First-principles data

indium scandium aluminum nitride InSc$_{2}$Al$_{2}$N$_{5}$ in No. 44 by HSE => density ρ 4.248 g cm⁻³, average nearest-neighbor distance ⟨d$_{NN}$⟩ 1.967 Å, cell parameter a 3.296 Å, b 16.48 Å, unit-cell parameter c 4.731 Å, average distance from Sc to its 4 nearest neighbors 2.085 Å
intermetallic NbRhCo$_{2}$Ni$_{2}$ in No. 44 by r²SCAN => formation energy from the elements -0.19 eV atom⁻¹
In6NP4As in R3, +2% biaxial strain in the (0001) plane by GGA-PBEsol => min. optical phonon freq. at Γ (imag. as negative) 51.52 cm⁻¹
Al$_{2}$In$_{2}$NP$_{3}$ in No. 8 by GGA-PBEsol => highest phonon frequency at q = 0 for the cell used in the calculation 479.1 cm⁻¹, alloy formation enthalpy from the Cm parent compounds In$_{4}$NP$_{3}$ and Al$_{4}$NP$_{3}$ 46.42 meV per atom
Ga$_{2}$S$_{2}$Se in No. 9 by GGA-PBEsol => volume 22.6 Å3/atom
SrO2 in Cmcm by HSE => ΔE relative to C2/c 38.01 meV per atom
sodium aluminate (NaAlO$_{2}$) in No. 122 by AFQMC => atomization energy per atom 5.398 eV atom⁻¹
Li2SiTe3 in Cc by SevenNet-l3i5 (machine-learned potential) => min. optical phonon freq. at Γ (imag. as negative) 33.33 cm⁻¹
SrPdZnAl2 in I4mm by HSEsol => min. optical phonon freq. at Γ (imag. as negative) 100.7 cm⁻¹
Li7TaO6 in R3 by HSE => theoretical electronic band gap 6.09 eV
HfVTi2N4 in Cmmm by HISS => theoretical electronic band gap 0.00 eV
rhodium gallium sulfide RhGaS in No. 31, -2% [010] uniaxial strain by HSE => min. optical phonon freq. at Γ (imag. as negative) 87.59 cm⁻¹
InAl$_{2}$NP$_{2}$ in No. 119, -1.5% [001] uniaxial strain by r²SCAN => cell parameter a 3.748 Å, unit-cell parameter c 15.09 Å, density ρ 3.833 g cm⁻³, average nearest-neighbor distance ⟨d$_{NN}$⟩ 2.203 Å, minimum first-shell distance around P 2.319 Å, largest P–ligand distance in the first coordination shell 2.475 Å
CaMg5P4 in P-3m1, +0.8% biaxial strain in the (0001) plane by r²SCAN => min. optical phonon freq. at Γ (imag. as negative) 87.72 cm⁻¹, mean electronic dielectric constant ε$_{∞}$ 7.434, static refractive index n(0) averaged over directions 2.727, extraordinary minus ordinary refractive index 0.076
Cd5SeTe4 in R3m, -3% biaxial strain in the (0001) plane, other dimensions held by r2SCAN0 => theoretical electronic band gap 2.17 eV [observed: unstrained Cd5SeTe4 (alloy, F-43m): band gap = 1.43 eV (photoluminescence)]
rock-salt PbTe in Fm-3m, +1.2% uniaxial strain along [111] by HSE => volume 34.7 Å3/atom [observed: unstrained PbTe (Fm-3m): volume = 33.73 Å³/atom (diffraction)]
MgSnAsP in No. 24 by AK13 => mean electronic dielectric constant ε$_{∞}$ 7.374, static refractive index n(0) averaged over directions 2.716
RuPd2NiGe2 in P-4m2 by HISS => volume 14.1 Å3/atom
intermetallic Nb$_{4}$Ru in No. 166 by HISS => volume 16.7 Å3/atom
sodium thioarsenate (Na$_{3}$AsS$_{4}$) in No. 217 by DFT-LDA => theoretical min. direct gap 1.509 eV
InGaN2 in R-3m, +1.6% biaxial strain in the (10-10) plane, other dimensions held by GGA-PBEsol => strain energy 6.903 meV per atom, half-trace of the in-plane stress tensor (compression negative) 6.644 GPa
intermetallic Zr$_{2}$Ir$_{3}$Cd$_{2}$ in No. 166, -2.4% [1$\bar{1}$00] uniaxial strain by PET-OMat-S (machine-learned potential) => strain energy 4.991 meV per atom, applied uniaxial stress (σ > 0 for tension) -3.504 GPa
Ag2CuZn in C2/m by HSE => min. optical phonon freq. at Γ (imag. as negative) 85.09 cm⁻¹
La$_{2}$Ag$_{2}$SbP in No. 187 by GGA-PBEsol (remark: without LO-TO splitting) => highest phonon wavenumber at q = 0 (without LO–TO splitting) 223 cm⁻¹
mercury magnesium sulfide Hg$_{3}$MgS$_{4}$ in No. 215 by PET-OMAD-S (machine-learned potential) => bulk elastic modulus 58 GPa
SrZrP$_{2}$O$_{8}$ in No. 12 by DFT-LDA => formation energy from the elements -3.18 eV atom⁻¹
wurtsalt ZnZrN$_{2}$ by PET-OMat-S+D3(BJ) (machine-learned potential) => volume 12.2 Å3/atom
beta-sodium disulfide in No. 194, +3% (0001) biaxial strain by PET-OMat-S (machine-learned potential) => volume 23.7 Å3/atom [observed: unstrained NaS (R-3m): volume = 26.23 Å³/atom (diffraction)]
Al$_{2}$Ga$_{2}$P$_{2}$AsSb in No. 25 by GGA-PBEsol (remark: doubtful) => electron band mass 0.16 m0
Mg4Cu4As3P in I4mm by rMS-RPBEl => theoretical electronic band gap 0.00 eV
RbSrCaO$_{6}$I in No. 146, under 2.5 GPa pressure by GGA-PBEsol => theoretical electronic band gap 2.77 eV
LiCdP in F-43m, on the lattice of LiCdAs by HSEsol => theoretical electronic band gap 1.04 eV [observed: unstrained LiCdP (half-Heusler, F-43m): band gap = 1.3 eV]